Simulation summary

PBE+D3 gives InGaSSe (#187) (-3% uniaxial strain along [1-100]) a computed lowest direct bandgap of 0.728 eV.
r²SCAN gives Ga₂AsBi (#115) (at 0.5 GPa) a relative volume change of -0.922 %.
PET-OMat-S (machine-learned potential) gives AuAgSn₂ (#44) a cell volume per atom of 24.0 Å³ per atom.
PBEsol predicts that Zn₃S₂Se (#156) has a CBM effective mass of 0.14 m_e.
PBEsol gives WRu₂Al (#225) (on the lattice of WFe2Al) a density of states within about 0.2 eV of the Fermi energy of 0.739 states/eV per atom and a mean magnitude of the group velocity on the Fermi surface of 3.230 10⁵ m/s.
PBEsol gives CrTiCN (P4/mmm) (-2% uniaxial strain along [100]) (remark: not the ground state) a net magnetization of 0.48 μ_B/atom.
PBEsol gives Hg2Mg3S4Se (R3m) (+2% biaxial strain in the (0001) plane) a strain perpendicular to the (0001) plane of -2.082 %.
PBEsol predicts that YScB₄N₆ (#8) (remark: doubtful) has a hole effective mass (harmonic mean over directions) of 0.874 m_e.
PBE gives cubic perovskite PbMoO₃ (on the lattice of BaMoO3) an average nearest-neighbor distance of 2.201 Å and a ⟨dNN⟩ (Pb site, 12-fold coordination) of 2.874 Å.
rSCAN predicts that ordered PdGe₀.₅Si₀.₅ (#26) (+3.6% shear strain between [001] and [100]) has a computed energy band gap of 0.00 eV.
PBEsol gives Hf2Zr2C3P (R-3m) a ρ of 9.159 g/cc, an average nearest-neighbor distance of 2.332 Å, a lattice constant a of 3.355 Å, a c of 33.84 Å and a ⟨dNN⟩ (P site, 6-fold coordination) of 2.607 Å.
CHGNet 0.3.0 (machine-learned potential) predicts that fcc Tl has an energy with respect to the hexagonal close-packed structure of 0.23 meV/atom.
MS2 gives RuWCN (#156) (remark: doubtful: it includes the strain energy of another functional's geometry) an enthalpy of formation of 0.20 eV atom⁻¹.
PBE+D3 predicts that ordered ZnSe₀.₅Te₀.₅ (#156) (-1.5% biaxial strain in the (11-20) plane, other dimensions held) has an E(ε) − E(0) of 4.339 meV/atom and a half-trace of the in-plane stress tensor (compression negative) of -1.905 GPa.
PBEsol predicts that AgInSn (#156) has a cell volume per atom of 22.5 Å³ per atom.
PBE predicts that W3Mo2 (Fmmm) (-3.6% biaxial strain in the (100) plane) has a density of states within about 0.2 eV of the Fermi energy of 0.533 states/eV per atom, an E(ε) − E(0) of 76.81 meV/atom and a half-trace of the in-plane stress tensor (compression negative) of -21.68 GPa.
PBEsol gives In₂NSb (#8) (-1.2% uniaxial strain along [100]) a maximum distance from N to its first-shell neighbors of 2.259 Å and a mean transverse normal strain of 0.377 %.
PBEsol gives NbTaSe₂Te₂ (#187) a density of states within about 0.2 eV of the Fermi energy of 1.054 states/eV per atom.
PET-OMat-S (machine-learned potential) predicts that Pd₂Pt₂GeSi (#187) has a lowest zone-centre optic mode frequency (negative when imaginary) of -108.6 cm⁻¹.
PBE predicts that a two-dimensional (2D) nanosheet of MoReSe₄ has an average nearest-neighbor distance of 2.525 Å, a thickness d from the bottommost to the topmost atom of 3.576 Å, a lattice constant a of 3.251 Å, a b lattice parameter of 5.791 Å and a ⟨dNN⟩ (Se site, 3-fold coordination) of 2.549 Å.
r²SCAN gives ordered Hf₀.₅Ti₀.₅O₂ (#47) (-2.4% uniaxial strain along [100]) a hole effective mass (harmonic mean over directions) of 2.503 m_e, an E(ε) − E(0) of 8.703 meV/atom and a uniaxial stress σ (positive in tension) of -10.06 GPa.
PBE+U predicts that BiMnCrO₆ (#102) has a cell volume per atom of 11.5 Å³ per atom.
r2SCAN+SOC predicts that rock-salt InN (Fm-3m) has a cell volume per atom of 12.7 Å³ per atom. In experiments on InN (P63mc), the volume is 15.39 Å³/atom (diffraction).
PBEsol gives PtRu₃ (#166) (-4.5% uniaxial strain along [1-100], other dimensions held) an average nearest-neighbor distance of 2.594 Å, a min. Pt–1NN distance of 2.594 Å and a maximum distance from Pt to its first-shell neighbors of 2.756 Å.
PBE+D3(BJ) predicts that a two-dimensional (2D) nanosheet of ordered Ge₀.₅Sn₀.₅I₂ (-0.75% biaxial strain in its plane) has an electron affinity of 3.89 eV.
PBEsol gives CoFe₂O₄ (#227) a lattice constant a of 8.046 Å, a ρ of 5.982 g/cc, an average nearest-neighbor distance of 1.903 Å, a min. O–1NN distance of 1.892 Å and a maximum distance from O to its first-shell neighbors of 1.929 Å. As measured, CoFe2O4 (Fd-3m) has a = 8.38 Å and a density of 5.29 g/cm³ (spinel, X-ray density).
PBE0@PBE predicts that rutile SnO2 (P42/mnm) has a computed energy band gap of 3.40 eV. As measured, SnO2 (P42/mnm) has a band gap of 3.7 eV (rutile, 0 K).
PET-OMat-S (machine-learned potential) predicts that Hf2CrN3 (P-3m1) (+1.5% biaxial strain in the (0001) plane) has a cell volume per atom of 10.8 Å³ per atom.
LDA predicts that NaZnHCl₂ (#47) (at 10 GPa) has a CBM effective mass of 0.66 m_e.
SevenNet-l3i5 (machine-learned potential) gives BaCaFe₂O₆ (#123) (remark: without LO-TO splitting) a highest phonon wavenumber at q = 0 (without LO–TO splitting) of 471 cm⁻¹.
LDA gives Ba2ZrTiO6 (P4/mmm) (+1.5% uniaxial strain along [001]) an E(ε) − E(0) of 2.342 meV/atom.
PBEsol gives LaNiAg (#189) (remark: doubtful: it includes the strain energy of another functional's geometry) an enthalpy of formation of -0.23 eV atom⁻¹.